Computed values

AuAgPt6 (space group P4/mmm) (superlattice with 2/2 periodicity) was studied in PBEsol, where its volume equals 15.4 Å³/atom.
Within Stillinger-Weber (force field), Zn5CdSe3S3 (space group R3) (superlattice with 1/1 periodicity) is found to have a volume of 22.1 Å³/atom.
Ag2AuPt (space group R-3m) (superlattice with 2/2 periodicity) was studied in PBEsol, where its volume equals 16.2 Å³/atom.
Within r²SCAN, Mg2ScN (space group R-3m) is found to have a volume of 17.6 Å³/atom.
WB2 (space group R-3m) was studied in PET-OMAD-S (machine-learned potential), where its volume equals 9.4 Å³/atom. Measurements on WB2 (P6/mmm) find a volume of 8.03 Å³/atom (diffraction).
WZr2Si2 (space group P4/mbm) was studied in PET-MAD-S 1.6 (machine-learned potential), where its volume equals 16.9 Å³/atom.
Within N12, PtNiPd2Si2 (space group P-4m2) (superlattice with 1/1 periodicity) is found to have a volume of 13.5 Å³/atom.
AgYMgLi (space group F-43m) (superlattice with 1/1 periodicity) was studied in r²SCAN, where its volume equals 22.0 Å³/atom.
InHf2N (space group R-3m) was studied in r²SCAN, where its volume equals 16.7 Å³/atom.
NbWSe2S2 (space group P3m1) (superlattice with 4/4 periodicity) was studied in rev-vdW-DF2, where its volume equals 19.9 Å³/atom.
Y2La2GePTe2 (space group Cmmm) (superlattice with 3/3 periodicity) was studied in PBEsol, where its volume equals 28.1 Å³/atom.
Within HSE06, ordered Ba0.5Sr0.5Pb2 (space group P2/m) (superlattice with 1/1 periodicity) is found to have a volume of 36.5 Å³/atom.
Mg3ZnSe2S2 (space group Cmm2) (1 + 1 superlattice) was studied in r²SCAN, where its volume equals 23.5 Å³/atom.
Mn (space group Im-3m) was studied in r²SCAN, where its volume equals 10.5 Å³/atom. In experiments on Mn (I-43m), the volume is 12.20 Å³/atom (diffraction).
In2Cu2PtPdZr2 (space group P-4m2) (superlattice with 1/1 periodicity) was studied in MACE-MPA-0 (machine-learned potential), where its volume equals 17.7 Å³/atom.
Within r²SCAN, Pt2NdSiGe (space group I4mm) (superlattice with 1/1 periodicity) is found to have a volume of 18.6 Å³/atom.